{"formula": "KSnS3", "sg": "P-1", "xc": "r2SCAN+rVV10", "magnetic moment [μB per atom]": 0.00}
{"formula": "In2Cr3O8", "sg": "C2/m", "xc": "HSE06 hybrid DFT", "remark": "the magnetic order is undecided", "largest atomic moment [μB]": 2.43, "magnetisation [T]": 0.00, "lead of parallel spins over the best other order [meV per magnetic atom]": -20}
{"formula": "PbSb2O6-type SrSb2O6", "sg": "P-31m", "xc": "r2SCAN meta-GGA", "volume [Å³ per atom]": 14.6, "measured": "volume 14.35 Å³/atom (294 K, diffraction)"}
{"formula": "InGaAlSb3", "sg": "Imm2", "xc": "r2SCAN+rVV10", "formation energy [eV per atom]": -0.20}
{"formula": "Sc4FeAl3", "sg": "Im-3m", "case": "(321) surface", "xc": "r2SCAN meta-GGA", "surface energy [J/m²]": 1.57}
{"formula": "(110)-oriented B2 AuZn surface", "xc": "r2SCAN meta-GGA", "work function [eV]": 4.84}
{"formula": "ZnSiAsP", "sg": "Cc", "case": "light: 520, lifetime: 1, gap: HSE06, bands: semilocal", "xc": "AMSET (on r2SCAN's bands)", "mobility of electrons in the cell [cm²/(V s)]": 527.8, "mobility of holes in the cell [cm²/(V s)]": 602.2}
{"formula": "monoclinic ZrO2", "sg": "P21/c", "xc": "r2SCAN meta-GGA", "magnetic moment [μB per atom]": 0.00}
{"formula": "Ru4Pt3", "sg": "I4/mmm", "xc": "r2SCAN meta-GGA", "density [g/cm³]": 16.45, "energy above competing phases [meV/atom]": 1, "cohesive energy [eV/atom]": 6.05, "states at Fermi level [per eV per atom]": 0.75}
{"formula": "AgMgGaSe3", "sg": "Cm", "xc": "r2SCAN meta-GGA", "bulk modulus [GPa]": 53}
{"formula": "KGe3As3", "sg": "Pnma", "xc": "a photovoltaic cell's simulation (drift-diffusion, with HSE06's gap and AMSET on r2SCAN's bands)", "cell efficiency under the laser at 450 nm [%]": 21.44, "fill factor under the laser at 450 nm [%]": 79, "short-circuit current per watt under the laser at 450 nm [mA/W]": 363, "open-circuit voltage under the laser at 450 nm [V]": 0.75}
{"formula": "AgIn3P2Te2", "sg": "P-4m2", "case": "(001) surface", "xc": "r2SCAN+rVV10", "ionization energy [eV]": 5.41}
{"formula": "MoMnAs2", "sg": "Pmn21", "xc": "r2SCAN meta-GGA", "largest atomic moment [μB]": 3.38, "magnetisation [T]": 0.55, "size of the spin polarisation at Fermi level [%]": 9, "lead of parallel spins over the best other order [meV per magnetic atom]": 139}
{"formula": "Ca2Si5N8", "sg": "Cc", "xc": "r2SCAN meta-GGA", "bulk modulus [GPa]": 175}
{"formula": "Zr2Mo2C3", "sg": "C2/m", "xc": "r2SCAN meta-GGA", "shear modulus [GPa]": 115, "Young's modulus [GPa]": 294}
{"formula": "Sr2TeCl2", "sg": "P-3m1", "xc": "HSE06 hybrid DFT", "theoretical band gap [eV]": 3.88}